Simulation summary

crystal & space group & case & functional & result & observed \\
\hline
Bi$_4$S$_3$Te$_3$ & - & ultrathin sheet & PBE+D4 & calculated minimum direct energy gap 1.233 eV & - \\
LaSn$_3$ & Pm$\bar{3}$m, No. 221 & with the lattice vectors of LaPb$_3$ & rSCAN & calculated bandgap 0.0 eV & unstrained LaSn3 (Pm-3m): band gap = 0 eV (a metal, no gap) \\